Calculated properties

zeolite ABW-type LiZnAsO$_{4}$·H$_{2}$O by r²SCANh → electronic dielectric constant 2.55, wavenumber of the lowest optical phonon at the Γ point 43 cm-1, highest optical phonon frequency for q → 0 including the nonanalytic term 3751 cm-1
orthorhombic Na3Lu(PO4)2 (Pnnm, No. 58) by r²SCAN0 → electronic dielectric constant 2.49, wavenumber of the lowest optical phonon at the Γ point 43 cm-1, highest optical phonon frequency for q → 0 including the nonanalytic term 1239 cm-1
BeLiAs (#129) by r²SCANh → electronic dielectric constant 7.84, wavenumber of the lowest optical phonon at the Γ point 123 cm-1, highest optical phonon frequency for q → 0 including the nonanalytic term 576 cm-1
Zn$_{2}$MgSe$_{3}$ (#36) by HSEsol → electronic dielectric constant 5.37, wavenumber of the lowest optical phonon at the Γ point 54 cm-1, highest optical phonon frequency for q → 0 including the nonanalytic term 315 cm-1
PbBaO$_{3}$ (#74) by r²SCAN0 → electronic dielectric constant 5.06, wavenumber of the lowest optical phonon at the Γ point 51 cm-1, highest optical phonon frequency for q → 0 including the nonanalytic term 695 cm-1
Zr$_{2}$Ba$_{3}$O$_{7}$ (#139) by DFT-r2SCAN → electronic dielectric constant 4.27, lowest optical phonon frequency 67 cm-1, highest optical phonon frequency for q → 0 including the nonanalytic term 678 cm-1
V$_{6}$Fe$_{4}$Mn$_{3}$O$_{24}$ (#2) by HSE06, on the structure from r²SCAN+U+rVV10 → electronic dielectric constant 4.59
2H delafossite AlCuO$_{2}$ by r²SCAN0 → electronic dielectric constant 4.37, wavenumber of the lowest optical phonon at the Γ point 70 cm-1, highest optical phonon frequency for q → 0 including the nonanalytic term 917 cm-1; vs measured: AlCuO2 (R-3m): electronic permittivity 5.1 (single crystal, in the basal plane, fit to refractive-index dispersion from interference fringes)
RbNa2CrO4 (P21/m) by HSE06, on the structure from r²SCAN+U → electronic dielectric constant 2.70
Rb$_{2}$As$_{3}$ (#69) by DFT-HSE06 → electronic dielectric constant 4.90, wavenumber of the lowest optical phonon at the Γ point 20 cm-1, highest optical phonon frequency for q → 0 including the nonanalytic term 295 cm-1
In$_{4}$Ba$_{3}$O$_{9}$ (#155) by r²SCAN0 → electronic dielectric constant 3.82, wavenumber of the lowest optical phonon at the Γ point -52 cm-1, highest optical phonon frequency for q → 0 including the nonanalytic term 717 cm-1
RuGdSr$_{2}$O$_{6}$ (#14) by HSE06, on the structure from r²SCAN → electronic dielectric constant 4.90
Al$_{2}$Ba$_{3}$As$_{4}$ (#62) by HSEsol → electronic dielectric constant 8.44, wavenumber of the lowest optical phonon at the Γ point 42 cm-1, highest optical phonon frequency for q → 0 including the nonanalytic term 382 cm-1
GaGeO$_{3}$ (#162) by r²SCANh → electronic dielectric constant 3.54, wavenumber of the lowest optical phonon at the Γ point 147 cm-1, highest optical phonon frequency for q → 0 including the nonanalytic term 818 cm-1
BaGeTeO$_{6}$ (#149) by DFT-r2SCAN → electronic dielectric constant 3.24, wavenumber of the lowest optical phonon at the Γ point 93 cm-1, highest optical phonon frequency for q → 0 including the nonanalytic term 734 cm-1
SnLa$_{2}$O$_{5}$ (#62) by r²SCANh → electronic dielectric constant 3.94, wavenumber of the lowest optical phonon at the Γ point 54 cm-1, highest optical phonon frequency for q → 0 including the nonanalytic term 713 cm-1
BaCdSbF (P4/nmm) by HSEsol → electronic dielectric constant 7.89, wavenumber of the lowest optical phonon at the Γ point 56 cm-1, highest optical phonon frequency for q → 0 including the nonanalytic term 311 cm-1
LiSi2N3 (Cmc21) by DFT-HSE06 → electronic dielectric constant 3.95, wavenumber of the lowest optical phonon at the Γ point 267 cm-1, highest optical phonon frequency for q → 0 including the nonanalytic term 1235 cm-1
Ga$_{2}$BaGeS$_{6}$ (#1) by r²SCANh → electronic dielectric constant 5.08, wavenumber of the lowest optical phonon at the Γ point 54 cm-1, highest optical phonon frequency for q → 0 including the nonanalytic term 428 cm-1
ZrSnO4 (Cmmm) by DFT-r2SCAN → electronic dielectric constant 4.32, lowest optical phonon frequency 124 cm-1, highest optical phonon frequency for q → 0 including the nonanalytic term 765 cm-1, highest principal index of refraction 2.16, largest principal Born effective charge of Zr 6.31 e
K2NaMnO4 (Fddd) by HSE06, on the structure from r²SCAN+U → electronic dielectric constant 2.79
spinel Rh$_{2}$CdO$_{4}$ by r²SCANh → electronic dielectric constant 6.27, wavenumber of the lowest optical phonon at the Γ point 126 cm-1, highest optical phonon frequency for q → 0 including the nonanalytic term 652 cm-1
MgTe$_{2}$O$_{5}$ (#60) by DFT-r2SCAN → electronic dielectric constant 4.15, wavenumber of the lowest optical phonon at the Γ point 41 cm-1, highest optical phonon frequency for q → 0 including the nonanalytic term 816 cm-1
calcite-type ScBO3 (R-3c) by r²SCANh → electronic dielectric constant 3.44, wavenumber of the lowest optical phonon at the Γ point 192 cm-1, highest optical phonon frequency for q → 0 including the nonanalytic term 1405 cm-1